Computed values

compound	space group	functional	result	experimental value
In4SbP3	P-43m	PBE	shear modulus (Hill average) 26.34 GPa; Young's modulus (Hill average) 67.54 GPa; elastic constant C11 75.43 GPa; elastic constant C12 39.81 GPa; elastic constant C44 34.23 GPa; Poisson's ratio (Hill average) 0.282	-
Al$_{3}$Ga$_{2}$P$_{3}$As$_{2}$	R3m	PET-OMat-S (machine-learned potential)	shear modulus (Hill average) 44.11 GPa; Young's modulus (Hill average) 110.0 GPa; elastic constant C11 138.9 GPa; elastic constant C12 43.98 GPa; elastic constant C13 34.40 GPa; elastic constant C33 149.5 GPa	-
tellurium-I	-	PET-OMat-S+D3(BJ) (machine-learned potential)	shear modulus (Hill average) 13.47 GPa; Young's modulus (Hill average) 35.74 GPa; elastic constant C11 45.22 GPa; elastic constant C12 20.41 GPa; elastic constant C13 36.82 GPa; elastic constant C33 55.78 GPa	shear modulus 16.7 GPa (A8), Young's modulus 43 GPa (trigonal), C11 32.57 GPa (single crystal), C12 8 GPa, C13 25 GPa (single crystal, 295 K, sound velocity), C33 72.2 GPa (single crystal, 295 K, sound velocity)
Zr$_{2}$HfBa$_{3}$O$_{9}$	P4/mmm	MACE-MPA-0 (machine-learned potential)	shear modulus (Hill average) 89.05 GPa; Young's modulus (Hill average) 223.7 GPa; elastic constant C11 290.8 GPa; elastic constant C12 84.09 GPa; elastic constant C13 83.59 GPa; elastic constant C33 290.2 GPa	-
AlAg$_{2}$Ba	R$\bar{3}$m	PET-OMat-S (machine-learned potential)	shear modulus (Hill average) 16.21 GPa; Young's modulus (Hill average) 42.88 GPa; elastic constant C11 79.45 GPa; elastic constant C12 35.83 GPa; elastic constant C13 19.29 GPa; elastic constant C33 62.23 GPa	-
β-tin germanium	-	PET-MAD-S 1.6 (machine-learned potential)	shear modulus (Hill average) 36.24 GPa; Young's modulus (Hill average) 93.54 GPa; energy relative to the lonsdaleite structure 353.1 meV/atom; Poisson's ratio (Hill average) 0.290; longitudinal speed of sound in a polycrystal 4.363 km/s; transverse speed of sound in a polycrystal 2.371 km/s	Ge (Fd-3m): shear modulus 52 GPa (300 K, sqrt(C44(C11-C12)/2) from single-crystal constants), Young's modulus 128 GPa, Poisson's ratio 0.207 (isotropic average of measured elastic constants), longitudinal speed of sound 5400 m/s (low frequency); Ge (cubic, Fd-3m): transverse speed of sound 3.2 km/s
CuAsPCl	P3m1	PBE+D3(BJ)	shear modulus (Hill average) 18.42 GPa; Young's modulus (Hill average) 49.14 GPa; elastic constant C11 99.18 GPa; elastic constant C12 37.14 GPa; elastic constant C13 32.65 GPa	-
tungsten	-	CHGNet 0.3.0 (machine-learned potential)	shear modulus (Hill average) 53.57 GPa; Young's modulus (Hill average) 150.5 GPa; elastic constant C11 321.2 GPa; elastic constant C12 235.6 GPa; elastic constant C44 62.28 GPa; Poisson's ratio (Hill average) 0.405	shear modulus 160.2 GPa (295 K, Voigt-Reuss-Hill average of ultrasonic elastic constants), Young's modulus 411 GPa (isotropic), C11 501 GPa (cubic, single crystal, 293 K), C12 198 GPa (cubic, single crystal, 293 K), C44 151 GPa (bcc, single crystal, 298 K), Poisson's ratio 0.28 (bulk)